Compound, Symmetry, Theory, Calculated band gap [eV], expt.
trigonal La₂ThO₄F₂, P-3m1, HSE06, 6.04, -
monoclinic InGa₂Se₂S, Cm, r2SCAN+rVV10, 1.32, -
orthorhombic CaTlPbBi, Pmmm, r2SCAN+rVV10, 0.00, -
orthorhombic Rb₂HfAs₂, Ibam, HSE06, 1.23, -
rhombohedral Bi₂GeTe₄, R-3m, r2SCAN+rVV10, 0.79, band gap 0.18 eV
LaAuAl, I41md, PBE, 0.00, -
monoclinic KGeClF₂, P2₁/m, HSE06, 4.50, -
BaTiO3, C2221, HSE06, 3.65, "BaTiO3 (tetragonal, P4mm): band gap 3.2 eV"
Rb2(NO2)I, Cm, DD-r2SCANH with spin-orbit coupling, 6.53, -
rock-salt boron nitride, -, HSE06, 2.19, BN (P63/mmc): optical gap 5.96 eV (deep-UV photoluminescence)
BaAl2O4, I-4, HSE06, 5.86, BaAl2O4 (P63): band gap 5.8 eV (approximate)
BaSrTi2O6, Cm, evGW0, 4.42, "Ba0.5Sr0.5TiO3 (alloy, Pm-3m): optical gap 3.05 eV (film, spin-coated at 5500 rpm on Si(100), annealed 850 C, reflectance Tauc plot)"
rhombohedral InGeS, R-3m, G0W0 with spin-orbit coupling, 1.09, -
LiLaMo3O8, P3m1, LDA, 1.29, -
tetragonal AgZnAsO₄, I-4, HSE06, 2.99, -
Ba2ZrTiO6, P4mm, HSE06, 3.94, "Ba2ZrTiO6 (alloy, Pm-3m): band gap 3.3 eV (diffuse reflectance)"